Computed values

Q: What does PBEsol give for the (111) surface of vacancy-ordered double perovskite Rb2SnBr6 (Fm-3m) (6.1 Å film)?
A: The γ_surf is 0.1 J m-2.

Q: What does PBEsol+SOC give for CaCl2-type CaBr2 (Pnnm)?
A: The theoretical energy band gap is 4.3 eV.

Task: estimate the MACE-MPA-0 (machine-learned potential) result for ordered Mg0.75Zn0.25S(11-20) surface (P-6m2) (film thickness 10.6 Å).
Answer: γ_surf 0.5 J m-2

Q: What does LDA give for the neutral Li interstitial (Li(i)) in Y2O3 (R-3c) (yttrium-rich, 30 atoms/cell)?
A: The energy of formation is 1.9 eV.

Q: What does PBEsol give for KInGa2 (Fm-3m)?
A: The Hill-averaged Poisson ratio is 0.355, the longitudinal wave velocity of the polycrystalline aggregate is 2.997 km s⁻¹, the transverse sound velocity v_t of the polycrystalline aggregate is 1.421 km s⁻¹ and the elastic Debye temperature θ_D is 166.8 K.

Task: estimate the LDA result for PbSi5Ge3C3 (Cm).
Answer: average volume per atom 16 Å³ per atom

Task: estimate the PBEsol result for LiBi2NbO6 (Pm).
Answer: avg. distance from Bi to its 5 NNs 2.330 Å

Task: estimate the PBE result for Sn4Ge8Se3STe8 (P3m1).
Answer: average electron effective mass 0.31 m_e

Task: estimate the r²SCAN+rVV10 result for a Sb-on-Te substitution (SbTe) (next to 3 W) in TaWTe4 (P-6m2) (1/16 substitution) (remark: doubtful: the average over energy may be far from the value at the Fermi level itself, and can even change the other way).
Answer: D(E) averaged from about 0.4 eV below to about 0.4 eV above E_F 0.473 states/eV per atom

Q: What does AM05 give for neutral antisite P on the In sublattice (PIn) in zinc-blende InP (F-43m) (indium-rich, 32 atoms/cell) (remark: doubtful: it includes the strain energy of another functional's geometry)?
A: The energy of formation is 2.7 eV.

Task: estimate the rSCAN result for theta-CuGa2(001) surface (film thickness 11.5 Å).
Answer: D(E) averaged from about 0.2 eV below to about 0.2 eV above E_F 0.376 states/eV per atom

Q: What does PBEsol give for SrCaTi2O6 (Fm-3m) (remark: doubtful: the cell and its end members may not have kept one structure)?
A: The mixing energy relative to SrTiO3 and CaTiO3 in the Pm-3m structure is 2.327 meV atom⁻¹.

Task: estimate the PET-OMAD-S (machine-learned potential) result for Pb3Si3N8 (C2).
Answer: formation energy 0.0 eV per atom

Task: estimate the LDA result for CrB-type ZrSi(001) surface (film thickness 13.2 Å).
Answer: D(E) averaged from about 0.2 eV below to about 0.2 eV above E_F 0.370 states/eV per atom

In experiments on undoped GaN (zincblende, F-43m), the band gap is 3.28 eV (0 K).
Task: estimate the PBE0@PBE result for In substituting for Ga in zinc-blende GaN (F-43m) (1 in 16).
Answer: theoretical max. energy gap near E_F 3.444 eV and theoretical E_LUMO − E_HOMO 3.444 eV

Experiment gives FePO4 (Pnma) an ordered moment of 4.15 μB (for Fe, at 2 K, by neutron diffraction, on a powder).
Q: What does PBEsol give for monoclinic FePO4?
A: The max. atomic spin moment m_s is 3.997 Bohr magnetons.

Task: estimate the LDA result for GeSn3PO7 (P1) (dopants close together).
Answer: theoretical E_LUMO − E_HOMO 0.000 eV

Q: What does PBEsol give for MgHg2(001) surface (C2/m) (film thickness 6.8 Å)?
A: The D(E) averaged from about 0.2 eV below to about 0.2 eV above E_F is 0.420 states/eV per atom.

Q: What does PBE give for AlB2N3(010) surface (Cm) (film thickness 6.6 Å)?
A: The average nearest-neighbor distance is 1.536 Å, the geometric slab thickness excluding atomic radii is 5.469 Å and the minimum interatomic distance is 1.450 Å.

Task: estimate the MACE-MPA-0 (machine-learned potential) result for ordered Mg0.2Cd0.8Se (I-4m2).
Answer: average volume per atom 30 Å³ per atom

Q: What does PBE give for RhPd2 (P-3m1)?
A: The D(E) averaged from about 0.4 eV below to about 0.4 eV above E_F is 1.765 states/eV per atom.

Q: What does PBEsol give for WGeSi(100) surface (I4mm) (film thickness 9.8 Å)?
A: The electron work function is 4.9 eV.

Q: What does TPSS give for an As-on-C substitution (AsC) (site 6 of 6) in ZrSiC2 (P3m1) (1/18 substitution) (remark: doubtful: it includes the strain energy of another functional's geometry)?
A: The energy of substitution is -0.5 eV.

Q: What does r2SCAN give for a Be-on-Li substitution (BeLi) in Li2CdMn3O8 (R-3m) (1/4 substitution) (remark: doubtful: the moment doesn't fit the electron count, so bands are partly filled on this k-mesh)?
A: The net magnetic moment of the simulation cell (spin only) is 18.82 Bohr magnetons and the max. atomic spin moment m_s is 2.806 Bohr magnetons.

Q: What does r2SCAN give for ordered SnTe0.75S0.25 (Pm-3m) (remark: doubtful)?
A: The G_H is 30.05 GPa, the Young's modulus (Voigt–Reuss–Hill average) is 74.16 GPa, the Hill-averaged Poisson ratio is 0.234, the longitudinal wave velocity of the polycrystalline aggregate is 3.782 km s⁻¹, the transverse sound velocity v_t of the polycrystalline aggregate is 2.229 km s⁻¹ and the elastic Debye temperature θ_D is 235.3 K.

Q: What does PBE give for Mn2CoNi(110) surface (P4/mmm) (film thickness 6.1 Å)?
A: The D(E) averaged from about 0.2 eV below to about 0.2 eV above E_F is 1.075 states/eV per atom, the spin polarization near E_F is 22.86 % and the max. atomic spin moment m_s is 3.548 Bohr magnetons.

Task: estimate the r2SCAN result for the (11-20) surface of KO3Br (R3m) (11.8 Å film).
Answer: IP 6.8 eV

Measurements on bulk BAs (cubic (zinc blende), F-43m) find a band gap of 1.82 eV (single crystal, 300 K, UV-visible absorption).
Task: estimate the rev-vdW-DF2 result for a 2D slab of BAs (P63/mmc) (thickness of 4 layers) (remark: doubtful: the gap is so narrow that the bands may be crossed or inverted).
Answer: theoretical energy band gap 0.1 eV

Q: What does PBEsol give for TiNbO4(100) surface (I-4m2) (film thickness 3.9 Å)?
A: The average nearest-neighbor distance is 1.866 Å, the geometric slab thickness excluding atomic radii is 2.312 Å and the minimum interatomic distance is 1.781 Å.

Q: What does PBEsol give for TiTaRu4Al2 (R-3m)?
A: The softest optical mode frequency at q = 0 (negative if unstable) is 130.8 cm⁻¹.

Q: What does r2SCAN give for a S-on-Sb substitution (SSb) (next to 6 Au and 3 Ca) in Ca3Au3PSb2 (P-6) (x_S = 25%)?
A: The D(E) averaged from about 0.4 eV below to about 0.4 eV above E_F is 0.172 states/eV per atom.

As measured, CuInS2 (I-42d) has a = 5.545, c = 11.08 Å (chalcopyrite, 300 K).
Q: What does PBE give for chalcopyrite CuInS2 (I-42d)?
A: The a-axis lattice constant is 5.581 Å and the c is 11.22 Å.